First-principles data

Calculations on Ti$_8$Rb$_2$Cs$_3$O$_{18}$ (Pm) with r2SCAN (remark: with most of the surface rearranged) yield a mean surface energy of the equilibrium shape of 0.23 J/m², a share of the equilibrium shape on its main form of face of 70 %, a flatness of the equilibrium shape of 4.4, an elongation of the equilibrium shape of 1, a sphericity of the equilibrium shape of 0.62 and a formation energy of a 5 nm particle of -2.941 eV per atom.
Calculations on MoLiO$_2$ (Fd$\bar{3}$m) with r2SCAN+U yield a net moment of 0.00 μB/atom.
Calculations on the AlRhCa (112) surface (Pnma) with r2SCAN yield a surface energy of 1.06 J/m2.
Calculations on Ga$_2$SrBa$_3$Sb$_2$O$_{12}$ (R3m) with evGW0 yield a calculated band gap of 4.65 eV.
Calculations on Cu2Ga3Al3TeS9 (P1) with derived from HSE06, and from the study of doping limits (r2SCAN, against HSE06's band edges) yield a span between the two doping limits of 0.56 eV.
Calculations on NbTaSb (P4/nmm) with r2SCAN yield a bulk modulus of 79 GPa.
In the lab, InAs0.50Sb0.50 (alloy, zinc blende, F-43m) shows a band gap of 0.11 eV (film, 5 K, magneto-infrared transmission). With r2SCAN+rVV10, we obtain for In2SbAs (P41212) a calculated band gap of 0.21 eV.
With r2SCAN, we obtain for the double perovskite NbScBa$_2$O$_6$ (100) surface a surface energy of 1.18 J/m2.
Calculations on the GaFeNb$_4$ (100) surface (P4/mcc) with r2SCAN yield a work function of 4.12 eV.
With r2SCAN, we obtain for CZSiS (Pmn2$_1$) an energy of formation of -0.68 eV/atom.
With r2SCAN+U+rVV10, we obtain for CoSeO3·H2O (P21/c) a largest atomic moment of 2.60 μB, a magnetisation of 0.00 T and a lead of parallel spins over the best other order of -8 meV per magnetic atom.
With r2SCAN, we obtain for Al$_4$ZnMgO$_8$ (Pmma) a volume of 9.4 Å³/atom.
Calculations on Zn$_6$HgGe$_7$F$_{42}$ (R$\bar{3}$) with r2SCAN yield a density of 4.70 g/cm³, an energy above competing phases of 6 meV/atom and a cohesive energy of 3.90 eV/atom.
With r2SCAN, we obtain for Y4CoAu3Pb4 (P-43m) a largest atomic moment of 1.72 μB, a magnetisation of 0.06 T, a size of the spin polarisation at Fermi level of 20 % and a lead of parallel spins over the best other order of 25 meV per magnetic atom.
Calculations on pyrochlore yttrium digermanate (Fd$\bar{3}$m) with PBEsol yield a bulk modulus of 206 GPa.
Calculations on Co$_2$AcSi$_2$ (I4/mmm) with r2SCAN (remark: the magnetic order is undecided) yield a largest atomic moment of 0.74 μB, a magnetisation of 0.00 T, a size of the spin polarisation at Fermi level of 0.00 % and a lead of parallel spins over the best other order of -3 meV per magnetic atom.